Computed values

When GeTe3 (space group P4/mmm) is calculated with r2SCAN, the calculated density is 6.314 g/cm3, the average distance from each atom to its closest neighbor is 3.101 Å, the lattice parameter a is 4.385 Å, the unit cell dimension c is 6.230 Å and the ⟨d⟩ from the Ge site to its 6 NNs is 3.105 Å.
We ran PBEsol on Y10BC (space group C2/m) and found that its calculated density is 4.621 g/cm3, its average distance from each atom to its closest neighbor is 2.969 Å, its lattice parameter a is 29.79 Å, its cell length b is 3.506 Å, its unit cell dimension c is 6.289 Å and its β (conventional cell) is 93.79 degrees.
When Li2SrGeSe2S2 (space group Fmm2) is calculated with HSE06, the calculated density is 3.646 g/cm3, the average distance from each atom to its closest neighbor is 2.442 Å, the lattice parameter a is 9.345 Å, the cell length b is 9.659 Å, the unit cell dimension c is 7.996 Å and the ⟨d⟩ from the Sr site to its 8 NNs is 3.220 Å.
When VNO (space group P21/c) is calculated with PBEsol, the calculated density is 5.090 g/cm3, the average distance from each atom to its closest neighbor is 1.838 Å, the lattice parameter a is 4.686 Å, the cell length b is 4.673 Å, the unit cell dimension c is 4.889 Å and the β (conventional cell) is 99.43 degrees.
We ran PBEsol on HfRhPdCu (space group Pmmm) and found that its calculated density is 12.88 g/cm3, its average distance from each atom to its closest neighbor is 2.664 Å, its lattice parameter a is 3.634 Å, its cell length b is 3.898 Å, its unit cell dimension c is 4.109 Å and its ⟨d⟩ from the Hf site to its 12 NNs is 2.746 Å.
We ran r2SCAN on Fe2CoNi5 (space group P2/m) and found that its calculated density is 8.863 g/cm3, its average distance from each atom to its closest neighbor is 2.457 Å, its lattice parameter a is 4.985 Å, its cell length b is 3.485 Å, its unit cell dimension c is 5.562 Å and its β (conventional cell) is 115.9 degrees.
We ran HSE06 on Sn5CdS6 (space group C2/m) and found that its calculated density is 5.122 g/cm3, its average distance from each atom to its closest neighbor is 2.737 Å, its lattice parameter a is 7.116 Å, its cell length b is 12.13 Å, its unit cell dimension c is 7.146 Å and its β (conventional cell) is 109.3 degrees.
When KHgSb (space group P63/mmc) is calculated with r2SCAN, the calculated density is 5.772 g/cm3, the average distance from each atom to its closest neighbor is 3.127 Å, the lattice parameter a is 4.839 Å, the unit cell dimension c is 10.26 Å and the ⟨d⟩ from the Hg site to its 3 NNs is 2.794 Å. As measured, it has a = 4.78, c = 10.22 Å (powder diffraction).
When Ta2WMoN4 (space group Amm2) is calculated with r2SCAN, the calculated density is 13.86 g/cm3, the average distance from each atom to its closest neighbor is 2.191 Å, the lattice parameter a is 2.903 Å, the cell length b is 5.743 Å, the unit cell dimension c is 10.03 Å and the ⟨d⟩ from the N site to its 6 NNs is 2.205 Å.
We ran r2SCAN on LaAu4Zn (space group F-43m) and found that its calculated density is 13.39 g/cm3, its average distance from each atom to its closest neighbor is 2.940 Å, its lattice parameter a is 7.896 Å and its ⟨d⟩ from the Au site to its 6 NNs is 2.792 Å.
We ran r2SCAN on La6N4SeS (space group C2/m) and found that its calculated density is 6.552 g/cm3, its average distance from each atom to its closest neighbor is 2.668 Å, its lattice parameter a is 20.89 Å, its cell length b is 3.843 Å, its unit cell dimension c is 6.663 Å and its β (conventional cell) is 108.6 degrees.
When NaTlO (space group R-3m) is calculated with HSE06+D3, the calculated density is 7.269 g/cm3, the average distance from each atom to its closest neighbor is 2.372 Å, the lattice parameter a is 3.675 Å, the unit cell dimension c is 28.52 Å and the ⟨d⟩ from the Na site to its 4 NNs is 2.308 Å.
We ran r2SCAN on CrFe4Pd (space group F-43m) and found that its calculated density is 7.899 g/cm3, its average distance from each atom to its closest neighbor is 2.550 Å, its lattice parameter a is 6.847 Å and its ⟨d⟩ from the Cr site to its 16 NNs is 2.869 Å.
When KLiO (space group P4/nmm) is calculated with HSE06, the calculated density is 2.601 g/cm3, the average distance from each atom to its closest neighbor is 2.269 Å, the lattice parameter a is 3.543 Å, the unit cell dimension c is 6.310 Å and the ⟨d⟩ from the Li site to its 8 NNs is 2.275 Å.
When Au8Mn3Cu (space group C2/m) is calculated with r2SCAN, the calculated density is 15.08 g/cm3, the average distance from each atom to its closest neighbor is 2.722 Å, the lattice parameter a is 9.501 Å, the cell length b is 9.498 Å, the unit cell dimension c is 4.992 Å and the β (conventional cell) is 118.1 degrees.
We ran r2SCAN on HgZnSeTe (space group P3m1) and found that its calculated density is 6.782 g/cm3, its average distance from each atom to its closest neighbor is 2.596 Å, its lattice parameter a is 4.314 Å, its unit cell dimension c is 21.53 Å and its ⟨d⟩ from the Hg site to its 4 NNs is 2.749 Å.
We ran r2SCAN on Li3SbS4 (space group P-43m) (under biaxial strain of +0.5% in the (001) plane) and found that its calculated density is 2.585 g/cm3, its average distance from each atom to its closest neighbor is 2.386 Å, its shortest bond length from Sb to its first coordination sphere is 2.355 Å, its longest center-to-vertex distance in the Sb coordination polyhedron is 2.355 Å and its strain perpendicular to the (001) plane is -0.573 %.
When Ga3In2N4Sb (space group Cm) is calculated with r2SCAN, the calculated density is 6.581 g/cm3, the average distance from each atom to its closest neighbor is 2.067 Å, the lattice parameter a is 11.41 Å, the cell length b is 3.495 Å, the unit cell dimension c is 8.766 Å and the β (conventional cell) is 117.1 degrees.
When Al3SbAs2 (space group I-4m2) is calculated with r2SCAN, the calculated density is 3.907 g/cm3, the average distance from each atom to its closest neighbor is 2.509 Å, the lattice parameter a is 4.137 Å, the unit cell dimension c is 17.51 Å and the ⟨d⟩ from the Sb site to its 4 NNs is 2.626 Å.
We ran r2SCAN on BeZnSnPbBi4 (space group I-4) and found that its calculated density is 7.686 g/cm3, its average distance from each atom to its closest neighbor is 2.670 Å, its lattice parameter a is 6.414 Å, its unit cell dimension c is 12.98 Å and its ⟨d⟩ from the Bi site to its 4 NNs is 2.801 Å.
We ran r2SCAN on CaInAlCl2F4 (space group C2) and found that its calculated density is 2.959 g/cm3, its average distance from each atom to its closest neighbor is 2.103 Å, its lattice parameter a is 6.027 Å, its cell length b is 9.841 Å, its unit cell dimension c is 6.246 Å and its β (conventional cell) is 95.03 degrees.
When Bi3SbSe2Te4 (space group Pm) is calculated with r²SCAN+D3(BJ), the calculated density is 7.241 g/cm3, the average distance from each atom to its closest neighbor is 3.007 Å, the lattice parameter a is 7.413 Å, the cell length b is 4.274 Å, the unit cell dimension c is 10.55 Å and the β (conventional cell) is 103.5 degrees.
We ran r2SCAN on TiPt4Al (space group Cmmm) and found that its calculated density is 15.72 g/cm3, its average distance from each atom to its closest neighbor is 2.623 Å, its lattice parameter a is 4.057 Å, its cell length b is 11.19 Å, its unit cell dimension c is 3.982 Å and its ⟨d⟩ from the Pt site to its 14 NNs is 2.934 Å.
When Ba3Mg3AsN2H3 (space group R3) is calculated with HSE06, the calculated density is 4.332 g/cm3, the average distance from each atom to its closest neighbor is 2.158 Å, the lattice parameter a is 6.812 Å, the unit cell dimension c is 16.91 Å and the ⟨d⟩ from the N site to its 3 NNs is 2.258 Å.
When BaSrNi2Ru2Ge4 (space group C222) is calculated with r2SCAN, the calculated density is 6.999 g/cm3, the average distance from each atom to its closest neighbor is 2.583 Å, the lattice parameter a is 5.754 Å, the cell length b is 11.96 Å, the unit cell dimension c is 5.755 Å and the ⟨d⟩ from the Sr site to its 16 NNs is 3.487 Å.
When Hf2TaTiN2 (space group Amm2) is calculated with r2SCAN, the calculated density is 12.07 g/cm3, the average distance from each atom to its closest neighbor is 2.132 Å, the lattice parameter a is 3.153 Å, the cell length b is 7.557 Å, the unit cell dimension c is 7.090 Å and the ⟨d⟩ from the Ta site to its 3 NNs is 2.167 Å.
We ran r2SCAN on hexagonal CoNiP (space group P-62m) and found that its calculated density is 7.803 g/cm3, its average distance from each atom to its closest neighbor is 2.200 Å, its lattice parameter a is 5.768 Å, its unit cell dimension c is 3.293 Å and its ⟨d⟩ from the Co site to its 11 NNs is 2.498 Å.
We ran r2SCAN on ScTiW (space group Imma) and found that its calculated density is 8.081 g/cm3, its average distance from each atom to its closest neighbor is 2.823 Å, its lattice parameter a is 5.255 Å, its cell length b is 5.633 Å, its unit cell dimension c is 7.682 Å and its ⟨d⟩ from the Sc site to its 16 NNs is 3.226 Å.
We ran r2SCAN on Mg2Zn4SeS4Te (space group P3) and found that its calculated density is 3.961 g/cm3, its average distance from each atom to its closest neighbor is 2.393 Å, its lattice parameter a is 6.945 Å, its unit cell dimension c is 6.472 Å, its mean interatomic distance between sulfur and its 4 nearest neighbouring atoms is 2.389 Å and its mean interatomic distance between selenium and its 4 nearest neighbouring atoms is 2.487 Å.
When LaBiV2O8 (space group I-4m2) is calculated with r2SCAN, the calculated density is 5.403 g/cm3, the average distance from each atom to its closest neighbor is 1.836 Å, the lattice parameter a is 7.389 Å, the unit cell dimension c is 6.505 Å, the mean interatomic distance between bismuth and its 8 nearest neighbouring atoms is 2.468 Å and the mean interatomic distance between lanthanum and its 8 nearest neighbouring atoms is 2.494 Å.
We ran HSE06 on Cu2CdSiSeSTe2 (space group P1) and found that its calculated density is 5.382 g/cm3, its average distance from each atom to its closest neighbor is 2.366 Å, its lattice parameter a is 5.877 Å, its cell length b is 5.897 Å, its unit cell dimension c is 6.925 Å and its mean interatomic distance between sulfur and its 4 nearest neighbouring atoms is 2.354 Å.
When Sn2SSeTe2 (space group Pm) is calculated with r²SCAN+D3(BJ), the calculated density is 5.863 g/cm3, the average distance from each atom to its closest neighbor is 2.751 Å, the lattice parameter a is 6.383 Å, the cell length b is 3.935 Å, the unit cell dimension c is 6.807 Å and the β (conventional cell) is 90.01 degrees.